Computed values

| Crystal | Symmetry | System | Theory | Remark | Result | experiment |
|---|---|---|---|---|---|---|
| Sr2TiRuO6 | I4/m | -1.6% biaxial strain in the (001) plane | DFT-PBEsol | doubtful | degree of spin polarisation around E_F -51.91 % | - |
| monoclinic Co2NiPd3Si3 | Pm, #6 | - | DFT (LDA) | doubtful: the run may have ended in a false, metastable or unconverged electronic or spin state | degree of spin polarisation around E_F -3.90 %; maximum atom-resolved spin moment 0.093 μ_B | - |
| hexagonal Fe3Li2O8Te | P63mc, #186 | - | DFT-PBE | - | degree of spin polarisation around E_F -34.91 %; maximum atom-resolved spin moment 3.745 μ_B | - |
| tetragonal CoHf2Mn | I4/mmm, #139 | - | RPBE | - | degree of spin polarisation around E_F 10.78 %; maximum atom-resolved spin moment 0.252 μ_B | - |
| tetragonal CeGe2SbTi2 | P4mm, #99 | - | DFT-PBE | - | degree of spin polarisation around E_F 44.02 %; maximum atom-resolved spin moment 0.661 μ_B | - |
| Ti2ReMoS8 | P3m1 | - | PBE+D3(BJ) | doubtful | degree of spin polarisation around E_F 12.49 % | - |
| trigonal Br6CoMnTl2 | P-3m1, #164 | biaxially strained by +2.25% in the (0001) plane | DFT-PBE | doubtful | degree of spin polarisation around E_F -67.79 % | - |
| MnFeNiO4 | Imma | at 7.5 GPa | DFT-PBEsol | doubtful: the average over energy may be far from the value at the Fermi level itself, and can even change the other way | degree of spin polarisation around E_F 58.74 % | - |
| cubic MnO6RuY2 | Fm-3m, #225 | - | DFT (LDA) | - | degree of spin polarisation around E_F -35.37 %; maximum atom-resolved spin moment 2.132 μ_B | - |
| rhombohedral MoSe6TaV2 | R3, #146 | biaxially strained by +2.25% in the (0001) plane | DFT-PBEsol | doubtful: the average over energy may be far from the value at the Fermi level itself, and can even change the other way | degree of spin polarisation around E_F 20.47 % | - |
| Cs2TlMnH6 | Fm-3m | - | DFT-PBEsol | - | degree of spin polarisation around E_F -30.95 %; maximum atom-resolved spin moment 3.158 μ_B | - |
| orthorhombic O4TiV | Cmmm, #65 | - | DFT-PBE | doubtful: differences from other cells or methods may come from unequal k-meshes, smearings or other settings | degree of spin polarisation around E_F 99.61 % | - |
| tetragonal Fe2LiNaSb2 | P4mm, #99 | lattice parameters set to NaLiFe2As2 values | DFT-PBEsol | doubtful | degree of spin polarisation around E_F -43.77 % | - |
| L12 TiCo3 | Pm-3m | -1% biaxial strain in the (110) plane | DFT-PBEsol | doubtful | degree of spin polarisation around E_F -14.18 %; total energy per atom referenced to zero strain -3.642 meV/atom | - |
| tetragonal CaO2RuSe | P4/mmm, #123 | at p = 5 GPa | DFT-PBE | doubtful | degree of spin polarisation around E_F 16.41 %; maximum atom-resolved spin moment 0.354 μ_B | - |
| orthorhombic Al8Co3Cu3Pt2 | Pmm2, #25 | biaxially strained by +2.4% in the (001) plane | vdW-DF-C09 | doubtful: the smearing may have much effect on the result | degree of spin polarisation around E_F -1.17 %; maximum atom-resolved spin moment 0.335 μ_B | - |
| tetragonal rutile vanadium dioxide | - | biaxially strained by +1.6% in the (001) plane | DFT-PBEsol | doubtful | degree of spin polarisation around E_F 74.38 %; total energy per atom referenced to zero strain 6.407 meV/atom | - |
| tetragonal Ba2O6RuV | P4/mmm, #123 | - | DFT-r2SCAN | doubtful | degree of spin polarisation around E_F 2.98 % | - |
| tetragonal Fe2O6PbSn | P4/mmm, #123 | - | DFT-PBE | - | degree of spin polarisation around E_F 2.90 %; maximum atom-resolved spin moment 2.824 μ_B | - |
| tetragonal F2Fe2OS2Sr2 | I4/mmm, #139 | +1% uniaxial deformation along [100] | DFT-PBE | doubtful | degree of spin polarisation around E_F -49.05 % | - |
| tetragonal BaO6PbRu2 | P4/mmm, #123 | - | DFT-PBEsol | - | degree of spin polarisation around E_F 3.63 % | - |
| tetragonal CoFeMn | I4mm, #107 | +2% uniaxial deformation along [100] | DFT-PBEsol | doubtful | degree of spin polarisation around E_F 46.27 % | - |
| tetragonal MnPtSb | P4/nmm, #129 | - | SCAN | - | degree of spin polarisation around E_F -0.55 %; maximum atom-resolved spin moment 3.972 μ_B | MnPtSb (F-43m): ordered moment 4.02 μB (for Mn, XMCD sum rules) |
| Se4SnV | - | ultrathin sheet | DFT-PBEsol | doubtful | degree of spin polarisation around E_F 30.00 %; maximum atom-resolved spin moment 0.550 μ_B | - |
| Ca2TiVO6 | P4/mmm | at 1.5 GPa | DFT-PBEsol | - | degree of spin polarisation around E_F 37.33 % | - |
| tetragonal AlFeLa2O6 | P4/mmm, #123 | - | DFT-PBE | - | degree of spin polarisation around E_F -81.93 % | - |
| tetragonal Hf2N3V | I4/mmm, #139 | - | DFT-PBE | - | degree of spin polarisation around E_F 23.44 %; maximum atom-resolved spin moment 1.228 μ_B | - |
| AuBe5-type HfNi5 | - | - | LAK | doubtful | degree of spin polarisation around E_F -45.21 %; maximum atom-resolved spin moment 0.872 μ_B | - |
| tetragonal Fe2Pd | I4/mmm, #139 | - | DFT-PBEsol | doubtful | degree of spin polarisation around E_F -59.82 % | - |
| tetragonal C2Co3Mg2Pt3 | P-4m2, #115 | - | SCAN | - | degree of spin polarisation around E_F -27.23 %; maximum atom-resolved spin moment 1.728 μ_B | - |
| MoTiS3Te | P3m1 | - | r2SCAN+rVV10 | doubtful | degree of spin polarisation around E_F 62.49 % | - |
| tetragonal MnSi2Sr | I4/mmm, #139 | at p = 4 GPa | SCAN | - | degree of spin polarisation around E_F -20.82 %; maximum atom-resolved spin moment 2.602 μ_B | - |